Simulation summary

Ti2GeC MAX phase was studied in BLYP, where its lattice parameter a equals 3.143 Å and its cell parameter along the c axis equals 13.095 Å. When it is measured, a = 3.079 Å (powder).
MnBr2 (space group P-3m1) was studied in revTPSS (remark: it relaxed far from the starting structure; in its own antiferromagnetic order), where its magnetic moment equals 0.00 μB per atom.
Within r2SCAN0, B1 KCl is found to have a computed min. direct gap of 7.57 eV. In experiments on it, the band gap is 8.4 eV (rocksalt).
Within r2SCAN with independent particles and HSE06's gap, at long wavelengths, Mg2Si (space group Fm-3m) (on the r2SCAN structure) is found to have an index of refraction (n) of 3.63 and a birefringence of 0.000. Experiment gives it a refractive index of 4 (at 550 nm, approximate value).
Within G0W0@r2SCAN, plus r2SCAN's shift by spin-orbit coupling, zircon-type YAsO4 (space group I41/amd) (single point on the r2SCAN geometry) is found to have a computed min. direct gap of 7.19 eV.
Heusler Co2FeGa was studied in vdW-DF-cx, where its average volume per atom equals 11.3 A^3/atom. Experimentally, it has a volume of 11.80 Å³/atom (diffraction).
wulfenite (PbMoO4) (space group I41/a) was studied in revPBE (remark: the highest polar mode's), where its transverse optical phonon frequency at the Γ point equals 737 cm-1.
rock salt AgBr was studied in revTPSS, where its bulk modulus equals 46 GPa. In experiments on it, the bulk modulus is 40.5 GPa.